Calculated properties

DFT (PBEsol) gives FeMnNi2 in P4/mmm, tetragonal (1:1 superlattice) (remark: not the ground state) a bulk modulus of 205 GPa. rMS-RPBEl gives Gd2MoO2 in I4/mmm, tetragonal a net magnetic moment of 3.6 μB per atom. DFT (PBEsol) gives zirconium germanate in I41/amd, tetragonal a bulk modulus of 205 GPa. When ZrGeO4 (I41/a) is measured, the bulk modulus is 238 GPa (high-pressure angle-dispersive powder X-ray diffraction). DFT-LDA gives C4Cu2KRb in P4/mmm, tetragonal (1:1 superlattice) a hole mass (harmonic mean over directions) of 1.091 m_e. HSE06 hybrid DFT predicts that Al2VZn in I-4m2, tetragonal has a calculated band gap of 0.0 eV. SOGGA gives CsScCdS3 in Cmcm (remark: doubtful) a mean electron effective mass of 1.49 electron masses. LDA (VWN) predicts that AgPdY2 in Fm-3m, cubic has a calculated band gap of 0.0 eV. r2SCAN meta-GGA predicts that Ag2Mg3Sr in P6/mmm, hexagonal has a formation energy of -0.2 eV per atom. HSE06 hybrid DFT predicts that Fe2MoPt4W in P4/mmm, tetragonal (2:2 superlattice) has a calculated band gap of 0.0 eV. vdW-DF-C09 predicts that BaPbZn2Sb2F2 in P21/m (2 + 2 superlattice) has a volume of 22 Å³ per atom. HSE06+D3(BJ) gives HNbSSe in P3m1, trigonal (3:3 superlattice) a bulk modulus of 72 GPa. BLYP gives B2Rh2Sr in Fddd, orthorhombic a density of states within about 0.4 eV of the Fermi level of 0.254 states/eV per atom. DFT-LDA predicts that a freestanding sheet of SSb2Se2 has an ionization potential of 5.4 eV. HSE06 hybrid DFT predicts that Ge3SiTaZr in Pmm2, orthorhombic (2:2 superlattice) has a volume of 17 Å³ per atom. rev-vdW-DF2 gives CrMnS4 in P-6m2, hexagonal (1:1 superlattice) a density of states within about 0.4 eV of the Fermi level of 0.338 states/eV per atom, a spin polarisation near the Fermi level of 62.41 % and a largest spin moment on one atom of 1.131 μB. PBEsol+DMFT predicts that TiFe2Al in Fm-3m has a largest lasting moment of a d shell in the paramagnet of 0.404 μB, a largest instantaneous moment of a d shell of 1.717 μB and a mass enhancement of the quasiparticles of 1.497. DFT (PBEsol) predicts that Au2CuNi2PdSn4 in P3m1, trigonal (2:2 superlattice) has a formation energy of -0.2 eV per atom. r2SCAN meta-GGA gives Cu3P2Y in P-3m1, trigonal a volume of 15 Å³ per atom. HSE06 hybrid DFT predicts that Cs2PtH2 in I4/mmm has a formation energy of -0.4 eV per atom. SevenNet-0 (machine-learned potential) gives Cu3HfTi in P4mm, tetragonal (1:1 superlattice) a volume of 15 Å³ per atom. HSE06 hybrid DFT predicts that BaOSrTe in P4/nmm, tetragonal (1:1 superlattice) has a density of 5.155 g/cm³, a mean distance to the nearest neighbour of 2.746 Å, a lattice constant a of 4.893 Å, a lattice constant c of 9.916 Å, a mean distance from Ba to its nearest neighbour of 2.476 Å and a mean distance from Sr to its nearest neighbour of 2.561 Å. r2SCAN meta-GGA predicts that Ba4PdPtSr6 in Pmmn, orthorhombic (2:2 superlattice) has a density of states within about 0.4 eV of the Fermi level of 0.959 states/eV per atom. CHGNet 0.3.0 (machine-learned potential) predicts that CdHgS2 in P4/nmm, tetragonal (2:2 superlattice) has a volume of 22 Å³ per atom. WC predicts that Pt3Al in Pm-3m has a density of states within about 0.4 eV of the Fermi level of 0.590 states/eV per atom.